First-principles data

formula & space group & system & functional & remark & mean atomic volume [Å³/atom] & measured \\
\hline
AgNi$_{2}$IO$_{6}$ & R3 & +2% (0001) biaxial strain & HSE & not the ground state & 11.9 & - \\
Ta$_{2}$Nb$_{2}$GeP$_{7}$ & P1 & - & GGA-PBEsol & - & 15.9 & - \\
C14H12N2O4 & P-1 & - & r2SCAN+rVV10 & - & 9.0 & volume 9.58 Å³/atom (150 K, diffraction) \\
HgMg4S5 & I-4 & - & GGA-PBEsol & - & 23.0 & - \\
Rh$_{7}$Ag & Fm$\bar{3}$m & -1.2% (001) biaxial strain & HSEsol & - & 13.4 & - \\
Co$_{8}$Ni & I4/mmm & - & GGA-PBEsol & - & 10.4 & - \\
Cu$_{2}$HgGeSeTe$_{3}$ & Cm & - & GGA-PBEsol & - & 26.7 & - \\
ordered Cd$_{0.4}$Zn$_{0.6}$S$_{0.2}$Se$_{0.8}$ & R3m & - & r²SCAN & - & 24.4 & - \\